First-principles data

cubic MgLaCuGa intermetallic (space group F-43m) by r2SCAN meta-GGA => ρ 5.754 g/cm^3, average nearest-neighbor distance 3.029 Å, a-axis lattice constant 6.995 Å, mean bond length between the Mg site and its 8 nearest neighbours 3.029 Å
MgCN2 (space group P63/mmc), +4.5% shear strain between [1-100] and [0001] by HISS => calculated min. direct gap 6.120 eV
orthorhombic CaIrRh intermetallic (space group Imma) by MACE-MPA-0 (machine-learned potential) => V/N 18.2 Å3/atom
Si4GeSn3 (space group R3m) by DFT (PBEsol) => E_f 0.16 eV/atom
rhombohedral BeMg3S3Se (space group R3m) by DFT (PBEsol) => me* 0.25 m_e
In2Mg (space group C2/m) by PET-MAD-S 1.6 (machine-learned potential) => E_f -0.08 eV/atom
tetragonal Ag2ZnGeTe4 (space group I-42m) by MS-PBEl (remark: doubtful: it includes the strain energy of another functional's geometry) => E_f -0.15 eV/atom
monoclinic Zn2TeCl2 (space group C2/m) by HISS => calculated band gap Eg 0.00 eV
triclinic LuMoO4Cl (space group P-1), (001) in-plane biaxial strain of +1% by optPBE-vdW => V/N 17.4 Å3/atom
orthorhombic scandium rhodium copper silicide (ScRhCuSi2) (space group F222) by r²SCAN+SOC => calculated band gap Eg 0.00 eV
hexagonal francium lutetium telluride (FrLuTe2) (space group P63/mmc) by r2SCAN meta-GGA => hole eff. mass (directional harmonic avg.) 0.411 m_e
monoclinic elemental nitrogen (N) (space group C2/c), +2% uniaxial strain parallel to [001] by rev-vdW-DF2 => calculated band gap Eg 7.22 eV [lab value: N2 (Pa-3): optical gap = 8.5 eV (film, 6 K, VUV absorption)]
monoclinic Pb2CdO2Cl2 (space group C2/m) by HSE06 hybrid DFT => calculated band gap Eg 3.35 eV
cubic Pd7Ag intermetallic (space group Fm-3m) by HSE12s (remark: without LO-TO splitting) => top zone-centre optical mode 223 1/cm
rhombohedral Pb3ZnSTe3 (space group R3m) by HSE06 hybrid DFT => V/N 36.9 Å3/atom
rhombohedral SnBi2Se2Te2 (space group R3m), (0001) in-plane biaxial strain of +0.8% by r²SCAN+rVV10 => ΔE vs. the undeformed cell 0.877 meV/atom, avg. in-plane stress (+ = tension) 0.562 GPa